Task: estimate the v2-sregTM result for VW4Ge3 (space group I4/mcm) ((001) biaxial strain, ε = +1.5%) (remark: doubtful: the average over energy may be far from the value at the Fermi level itself, and can even change the other way).
Answer: DOS near E_F (about ±0.4 eV) 0.528 states/eV per atom

Experiment gives LiNbO3 (R3c) a smallest direct gap of 4.3 eV (single crystal, 298 K, direct transition).
Task: estimate the HSE06 result for paraelectric lithium niobate.
Answer: calculated minimum direct band gap 4.119 eV

Q: What does r2SCAN give for CoCu3Sn4 (space group P4/mmm)?
A: The crystal density is 8.570 g/cm^3, the mean NN distance is 2.818 Å, the lattice constant a is 3.154 Å, the unit cell dimension c is 14.11 Å and the average distance from the Sn site to its 14 nearest neighbors is 3.031 Å.

Task: estimate the optB88-vdW result for Zr3Ir2RhAl3 (space group P-62m).
Answer: DOS near E_F (about ±0.2 eV) 0.532 states/eV per atom

Q: What does r2SCAN+D3(BJ) give for Sc2S2Se (space group R-3m)?
A: The c13 is 13.40 GPa, the c33 is 48.63 GPa, the c44 is 9.89 GPa and the Voigt-Reuss-Hill Poisson ratio ν_VRH is 0.265.

Task: estimate the PET-MAD-S 1.6 (machine-learned potential) result for TaPt6Pb (space group P4/mmm).
Answer: V/N 16.6 Å3/atom

Q: What does r2SCAN give for Rh5Sn3 (space group Cmmm) ((001) biaxial strain, ε = -2.4%)?
A: The DOS near E_F (about ±0.2 eV) is 0.574 states/eV per atom and the mean in-plane stress (negative in compression) is -7.542 GPa.

As measured, TaIr3 (Pm-3m) has a volume of 14.70 Å³/atom (diffraction).
Task: estimate the OFR2 result for TaIr3 (space group Pmmn).
Answer: V/N 14.8 Å3/atom